At the SCAN level, orthorhombic Si4C3Ge (Pmm2) (remark: doubtful: it includes the strain energy of another functional's geometry) shows a ΔHf of 0.37 eV atom⁻¹.

At the r2SCAN level, hexagonal AlHf4N3 (P63/mmc) shows a ΔHf of -1.54 eV atom⁻¹.

According to PBE, Ho14Mn3As12 (R3) has a ΔHf of -1.05 eV atom⁻¹.

At the PET-OMat-S (machine-learned potential) level, orthorhombic NbTa2Si6 (C222) shows a ΔHf of -0.49 eV atom⁻¹.

According to PBE, trigonal Ag3Ni2 (P-3m1) has a ΔHf of 0.35 eV atom⁻¹.

According to SCAN, monoclinic Cd2SSe (C2) (remark: doubtful: it includes the strain energy of another functional's geometry) has a ΔHf of -0.73 eV atom⁻¹.

At the MACE-MPA-0 (machine-learned potential) level, monoclinic Sn2Pd3Ag3 (Pm) (remark: doubtful: it relaxed to a cell whose proportions differ from the given one's by over 8%) shows a ΔHf of -0.29 eV atom⁻¹.

At the PET-OMat-S (machine-learned potential) level, tetragonal CuAl3 (I4/mmm) shows a ΔHf of -0.03 eV atom⁻¹.

At the SCAN level, orthorhombic FeCrAs2 (Pmc21) (remark: doubtful: it includes the strain energy of another functional's geometry) shows a ΔHf of -0.26 eV atom⁻¹.

According to PET-MAD-S 1.6 (machine-learned potential), orthorhombic InCuAsCl (I212121) has a ΔHf of -0.38 eV atom⁻¹.

According to PBE, hexagonal MnHf (P-6m2) (remark: not the ground state) has a ΔHf of 0.27 eV atom⁻¹.

At the PBE+D3(BJ) level, orthorhombic BPO4 (boron phosphate) (I222) shows a ΔHf of -2.03 eV atom⁻¹.

According to PBEsol, tetragonal PtTaSi2 (P4/mmm) has a ΔHf of -0.46 eV atom⁻¹.

At the PBE level, hexagonal VZrN2 (P-6m2) shows a ΔHf of -1.22 eV atom⁻¹.

According to PET-OMat-S (machine-learned potential), rhombohedral Zn3Cd3MgSe7 (R3m) has a ΔHf of -0.73 eV atom⁻¹.

At the revTPSS level, PbSnSTe (P4/mmm) shows a ΔHf of -0.33 eV atom⁻¹.

According to PBEsol, cubic WO3 (tungsten trioxide) (Pm-3m) (remark: doubtful: it includes the strain energy of another functional's geometry) has a ΔHf of -2.16 eV atom⁻¹. Measurements on WO3 (Pm-3m) find a formation enthalpy of -843 kJ/mol, or -2.18 eV/atom (ReO3 type).

At the PBE+D3(BJ) level, trigonal Pt2Sn2S7Se (P3m1) shows a ΔHf of -0.45 eV atom⁻¹.

At the PBEsol level, tetragonal Ti3HfO8 (P-4m2) (remark: doubtful: it includes the strain energy of another functional's geometry) shows a ΔHf of -3.16 eV atom⁻¹.

At the SevenNet-l3i5 (machine-learned potential) level, InGaSe2 (I222) shows a ΔHf of -0.44 eV atom⁻¹.

According to r2SCAN, orthorhombic SnSi3O8 (Immm) has a ΔHf of -2.53 eV atom⁻¹.

According to PBEsol, HfCoGa5 (P4/mmm) (remark: doubtful: it includes the strain energy of another functional's geometry) has a ΔHf of -0.40 eV atom⁻¹.

At the PET-MAD-S 1.6 (machine-learned potential) level, orthorhombic BeCd2S2Se (Imm2) shows a ΔHf of -0.89 eV atom⁻¹.

At the PBEsol level, trigonal ZnCdCaSe3 (P3m1) shows a ΔHf of -0.92 eV atom⁻¹.

According to PBE+U, orthorhombic Cr4Tb2Ba2O11 (Cmmm) has a ΔHf of -2.89 eV atom⁻¹.

At the PBEsol level, ScSb2FeO6 (R3m) shows a ΔHf of -1.84 eV atom⁻¹.

According to PBE, monoclinic HfTiO4 (hafnium titanate) (Pc) has a ΔHf of -3.29 eV atom⁻¹. In experiments on HfTiO4 (orthorhombic alpha-PbO2 type, disordered, Pbcn), the formation enthalpy is -2034 kJ/mol (powder, 298 K, oxide-melt solution calorimetry with tabulated oxide enthalpies).

According to PBE, orthorhombic TiTaN2 (Imm2) has a ΔHf of -1.25 eV atom⁻¹.

According to PET-OMat-S+D3(BJ) (machine-learned potential), orthorhombic W2Se3Te (Pmc21) has a ΔHf of -0.42 eV atom⁻¹.

At the MACE-MPA-0 (machine-learned potential) level, trigonal MoNbS3Se (P3m1) (remark: doubtful: it includes the strain energy of another functional's geometry) shows a ΔHf of -0.85 eV atom⁻¹.

At the r2SCAN level, orthorhombic Sn2AuAg5 (Amm2) (remark: doubtful: it includes the strain energy of another functional's geometry) shows a ΔHf of 0.00 eV atom⁻¹.

According to optB88-vdW, rhombohedral LiInH2F2 (R3m) has a ΔHf of -1.37 eV atom⁻¹.